Computed values

Task: estimate the r2SCAN result for hexagonal PtHoAs [P6_3/mmc, No. 194].
Answer: formation energy per atom -1.38 eV/atom

Q: What does r2SCAN give for Ba5PtAu2O [Cmc21]?
A: The formation energy per atom is -1.16 eV/atom.

Q: What does r2SCAN give for tetragonal Sn6Rh4La [I-42m, No. 121]?
A: The formation energy per atom is -0.63 eV/atom.

Task: estimate the r2SCAN result for orthorhombic UBi2TlO8 [Cmmm, No. 65].
Answer: formation energy per atom -1.75 eV/atom

Q: What does r2SCAN give for monoclinic In7Sc3 [C2/m, No. 12]?
A: The formation energy per atom is -0.43 eV/atom.

Task: estimate the r2SCAN+U result for Ba2Cu2FeO6 [R-3m].
Answer: formation energy per atom -1.74 eV/atom

Task: estimate the r2SCAN+rVV10 result for Ag2HgCl4 [I-42m].
Answer: formation energy per atom -0.66 eV/atom

Q: What does r2SCAN+rVV10 give for monoclinic HgCeK2S4 [P2/m, No. 10]?
A: The formation energy per atom is -1.39 eV/atom.

Task: estimate the r2SCAN+U result for Tl2CdMoF6 [Fm-3m].
Answer: formation energy per atom -2.19 eV/atom

Q: What does r2SCAN give for tetragonal VCuAgO4 [I-4, No. 82]?
A: The formation energy per atom is -1.49 eV/atom.

Q: What does r2SCAN give for tetragonal Ba2In2O5 (barium indate) [I-42m, No. 121]?
A: The formation energy per atom is -2.25 eV/atom.

Q: What does r2SCAN give for tetragonal ZnIr2Hf3 [P4/mmm, No. 123]?
A: The formation energy per atom is -0.73 eV/atom.

Task: estimate the r2SCAN+rVV10 result for monoclinic Au2HgCl8 [C2/c, No. 15].
Answer: formation energy per atom -0.57 eV/atom

Q: What does r2SCAN give for monoclinic Rh2Mg2Ge3 [C2/m, No. 12]?
A: The formation energy per atom is -0.46 eV/atom.

Q: What does r2SCAN give for Ti2NbMn [P4/mmm]?
A: The formation energy per atom is -0.03 eV/atom.

Task: estimate the r2SCAN result for rhombohedral PdF3 (palladium trifluoride) [R-3c, No. 167].
Answer: formation energy per atom -1.46 eV/atom
In the lab, PdF3 (R-3) shows a formation enthalpy of -482 kJ/mol, or -1.25 eV/atom.

Q: What does r2SCAN+rVV10 give for monoclinic C10H10Cl2N2S2Zn [C2/c, No. 15]?
A: The formation energy per atom is -0.21 eV/atom.

Task: estimate the r2SCAN result for orthorhombic Zn3La2Si [Fmmm, No. 69].
Answer: formation energy per atom -0.54 eV/atom

Q: What does r2SCAN+rVV10 give for monoclinic C5H12N2O3 [P2/c, No. 13]?
A: The formation energy per atom is -0.42 eV/atom.

Q: What does r2SCAN give for Zr3Pd4Ga4 [Immm]?
A: The formation energy per atom is -0.68 eV/atom.

Q: What does r2SCAN give for GeSi [C2/m]?
A: The formation energy per atom is 0.06 eV/atom.

Task: estimate the r2SCAN result for orthorhombic Pt3Hf2 [Cmcm, No. 63].
Answer: formation energy per atom -1.18 eV/atom

Q: What does r2SCAN give for monoclinic Ga2Mg3Sr [C2/m, No. 12]?
A: The formation energy per atom is -0.31 eV/atom.

Task: estimate the r2SCAN+U result for monoclinic Na3CoF6 (sodium hexafluorocobaltate(III)) [P2_1/c, No. 14].
Answer: formation energy per atom -2.71 eV/atom